DFT results

r²SCAN+rVV10 predicts that Hf3Sn2S3Se7 [P3m1, no. 156] has a volume of 24.9 Å3/atom.
DFT-r2SCAN predicts that Sc2Zn5Pb [Amm2] has a ΔEf of -0.27 eV atom⁻¹.
MACE-MPA-0 (machine-learned potential) predicts that Sn2ZnS2Se [Cmc21] has a ΔEf of -0.46 eV atom⁻¹.
DFT-r2SCAN gives La6As2SbBi3 [C2/m, no. 12] (+1% (010) biaxial strain) a near-Fermi-level density of states (DOS, window half-width ≈ 0.4 eV) of 0.138 states/eV per atom, a strain energy per atom of 2.200 meV per atom and a half-trace of the in-plane stress tensor (compression negative) of 1.050 GPa.
DFT-PBEsol predicts that La2FeO4 [I4/mmm] has a density ρ of 7.269 g/cc, a mean NN distance of 2.131 Å, a unit-cell parameter a of 3.756 Å, a lattice parameter c of 12.88 Å and an average distance from the Fe site to its 4 nearest neighbors of 1.878 Å.
DFT-r2SCAN predicts that Bi2InGaC2O2 [P3m1, no. 156] (cell parameters taken from Y2InGaC2O2) has a Debye temperature (elastic) of 287.4 K.
mTASK gives BaCrO4 [I41/a, no. 88] (at 10 GPa) a CBM effective mass of 3.46 m_e.
DFT-PBEsol predicts that CsCr5Te8 [C2/m] (at 0.5 GPa) has a near-Fermi-level density of states (DOS, window half-width ≈ 0.4 eV) of 0.344 states/eV per atom, a near-EF spin polarization of 54.77 % and a max. atomic spin moment ms of 3.054 μ_B.
DFT-r2SCAN predicts that Fe2Ru9Cu [P4/mmm, no. 123] ((001)-plane biaxial strain: +1.5%, cell clamped out of plane) (remark: doubtful) has a near-Fermi-level density of states (DOS, window half-width ≈ 0.4 eV) of 1.004 states/eV per atom, a near-EF spin polarization of -7.04 %, a max. atomic spin moment ms of 2.799 μ_B, a strain energy per atom of 8.593 meV per atom and a half-trace of the in-plane stress tensor (compression negative) of 7.294 GPa.
MACE-MPA-0 (machine-learned potential) gives Al8N3As4Sb [P3m1, no. 156] (remark: doubtful: it relaxed to a cell whose proportions differ from the given one's by over 8%) a G_Hill of 28.51 GPa, a VRH Young's modulus of 76.95 GPa, an elastic stiffness constant C11 of 105.3 GPa, an elastic stiffness constant C12 of 66.81 GPa, an elastic stiffness constant C13 of 66.83 GPa and an elastic stiffness constant C33 of 174.4 GPa.
DFT-HSE06 predicts that LiZn2SbSe4 [I-42m] has a calculated smallest direct gap of 1.870 eV.
PET-OMAD-S (machine-learned potential) gives HgZn4S2Te3 [R3m, no. 160] (-0.5% (0001) biaxial strain) a volume of 25.3 Å3/atom.
DFT-PBEsol gives Lu2AlNbO7 [Cm, no. 8] (+0.8% (001) biaxial strain) a strain energy per atom of 0.980 meV per atom and a half-trace of the in-plane stress tensor (compression negative) of 1.569 GPa.
r²SCAN+D3(BJ) predicts that C12H8Br2AuN4 [P-1, no. 2] (at 7.5 GPa) has a volume of 9.7 Å3/atom.
DFT-HSE06 gives SnGeO4 [I41/amd, no. 141] a CBM effective mass of 0.21 m_e.
DFT-r2SCAN gives Ti2AlC MAX phase (+2% uniaxial strain parallel to [0001]) a volume of 14.1 Å3/atom.
DFT-r2SCAN predicts that YInCO [R-3m, no. 166] has a volume of 15.7 Å3/atom.
r²SCAN+rVV10 predicts that PdAuIn [I4mm, no. 107] (uniaxial [001] strain of -2.25%, laterally clamped) has a near-Fermi-level density of states (DOS, window half-width ≈ 0.2 eV) of 0.331 states/eV per atom and an average Fermi velocity of 11.20 10⁵ m/s.
DFT-r2SCAN gives SrCaNI [P-6m2, no. 187] (ordering with P3m1 symmetry, 0% of pairs unlike) a ΔEf of -1.41 eV atom⁻¹.
DFT-PBEsol gives Cd2As3I [C2/c, no. 15] (+2% (010) biaxial strain) a calculated electronic band gap of 0.74 eV.
MS-PBEl predicts that HfW3C2N2 [C2/m] has a near-Fermi-level density of states (DOS, window half-width ≈ 0.2 eV) of 0.217 states/eV per atom.
When C6Cl4O2 (P21/c) at ambient pressure is measured, the volume is 16.71 Å³/atom (123 K, diffraction). HSE06+D3(BJ) gives p-chloranil (C6Cl4O2) (at 1.5 GPa) a volume of 15.4 Å3/atom.
DFT-r2SCAN gives Zr2Co2Ag [Immm, no. 71] (cell parameters taken from Zr2Co2Cu) (remark: doubtful: the average over energy may be far from the value at the Fermi level itself, and can even change the other way) a near-Fermi-level density of states (DOS, window half-width ≈ 0.2 eV) of 0.796 states/eV per atom.
DFT-PBEsol predicts that Ti2CoPd2Si4 [P-3m1, no. 164] has a volume of 15.3 Å3/atom.